Calculated properties

DFT (PBEsol) predicts that bismuth antimonide (Bi₅Sb₇) in Cm, #8 has a volume per atom of 31.9 Å^3/atom. r²SCAN+rVV10 predicts that CsIBrF in I4/mmm, #139 has a volume per atom of 34.4 Å^3/atom. DFT (r2SCAN) predicts that the Sr-La-Mg compound SrLa₃Mg₂ in P4/mmm, #123 has a volume per atom of 36.5 Å^3/atom. PET-OMAD-S (machine-learned potential) predicts that NbWSiC3 in Cm has a volume per atom of 12.3 Å^3/atom. Experiment gives LiInSi2O6 (C2/c) a volume of 11.19 Å³/atom (diffraction). DFT (PBEsol) gives LiInSi₂O₆ pyroxene a volume per atom of 11.3 Å^3/atom. PET-OMat-S (machine-learned potential) predicts that Hg₃SSeTe in Imm2, #44 has a volume per atom of 31.4 Å^3/atom. PET-OMat-S (machine-learned potential) predicts that Sc₁₀Bi₅Sb₃Te₂ in Amm2, #38 has a volume per atom of 26.5 Å^3/atom. MACE-MPA-0 (machine-learned potential) gives hafnium titanium nickel silicide (HfTiNi₂Si₂) in P4̄m2, #115 a volume per atom of 15.2 Å^3/atom.